DFT results

Within PBEsol, LiO3Sb in R-3 is found to have a volume of 11.4 Å³ per atom. Measurements on LiO3Sb (Pnna) find a volume of 10.78 Å³/atom (diffraction). CaCo10Zr in P6/mmm was studied in rev-vdW-DF2, where its volume equals 13.0 Å³ per atom. Within HSE06, MoO8TaV in Cm (+2% strain along [001], no Poisson relaxation) is found to have a calculated band gap of 2.33 eV. Within r2SCAN, AuO6ScTi2 in I-42m is found to have a formation energy of -2.69 eV per atom. CdS6Zn5 in P3m1 (+1% (0001) biaxial strain) was studied in PBEsol+D3, where its calculated smallest direct gap equals 1.588 eV. Within PBEsol, Au6GeSn in Pmm2 (remark: doubtful: it includes the strain energy of another functional's geometry) is found to have a formation energy of 0.01 eV per atom. F6LiP in R-3 (+3% biaxial strain in (0001), no Poisson relaxation) was studied in PBE+D4, where its electron effective mass equals 0.86 electron masses. Within PBEsol, Cs2I6Zr in Fm-3m (+1.6% biaxial strain in (001), no Poisson relaxation) is found to have a mean electronic relative permittivity of 4.570 and a long-wavelength refractive index (mean over directions) of 2.138. Within PBEsol, a sheet of SnS2 (-0.8% uniaxial strain along a shortest lattice vector) is found to have a calculated smallest direct gap of 1.812 eV. Within PBE, In10GaSn in C2 (-1.2% biaxial strain in the (001) plane) (remark: doubtful) is found to have an energy relative to the unstrained cell of 1.418 meV/atom. Within r2SCAN+D3(BJ)-ATM, Al2Ga3InN6 in P-4m2 is found to have a lowest optical phonon at the zone centre (negative if imaginary) of 94.45 cm⁻¹. Fe6GaZn in P2/m was studied in WC, where its calculated band gap equals 0.00 eV. Zn3S2Se in I-4m2 (-1% biaxial strain in the (001) plane) was studied in Stillinger-Weber (force field), where its energy relative to the unstrained cell equals 1.310 meV/atom and its mean in-plane stress, positive in tension equals -1.012 GPa. InGaO3 in R32 was studied in TPSS, where its calculated band gap equals 1.47 eV. Experiment gives InGaO3 (β-Ga2O3 type, C2/m) a band gap of 3.3 eV (approximate). Within PET-OMat-S (machine-learned potential), C2Ge4PbSi5 in Cm (+1.5% biaxial strain in (001), no Poisson relaxation) is found to have an energy relative to the unstrained cell of 5.001 meV/atom and a mean in-plane stress, positive in tension of 2.731 GPa. Within r2SCAN+SOC, GeSi3C4 in Cm is found to have a density of states within about 0.2 eV of the Fermi level of 0.148 states/eV per atom. Within r2SCAN+rVV10, Sc2AlN3 in Immm is found to have a hole mass (harmonic mean over directions) of 0.400 m_e. Within PET-OMAD-S+D3(BJ) (machine-learned potential), chalcopyrite As2CdSi (remark: without LO-TO splitting) is found to have a highest zone-center phonon of 394 cm⁻¹. Within PBEsol, LaS3Sc in Pnma (-2.25% (010) biaxial strain) is found to have a longest distance from La to its first shell of neighbours of 3.323 Å and a strain normal to the (010) plane of 1.909 %. Within rev-vdW-DF2, ReS4W in P-6m2 (pressurized to 4 GPa) is found to have a change in volume of -6.857 %. Within r2SCAN, a sheet of W2Mo2Se3STe4 is found to have a lattice constant a of 6.840 Å, a lattice constant b of 11.85 Å, a mean distance to the nearest neighbour of 2.556 Å, a height between the outermost atoms of 3.515 Å, a shortest distance from Te to its first shell of neighbours of 2.707 Å and a longest distance from Te to its first shell of neighbours of 2.722 Å. Within LDA, γ-HZr (pressurized to 12 GPa) is found to have a lowest optical phonon at the zone centre (negative if imaginary) of 150.7 cm⁻¹. Within PBE+D3(BJ), H2Na5P in P4/mmm is found to have a lowest optical phonon at the zone centre (negative if imaginary) of 109.2 cm⁻¹. LaScO3 in Pnma (on the lattice of LaLuO3) was studied in r2SCAN, where its electron effective mass equals 1.46 electron masses.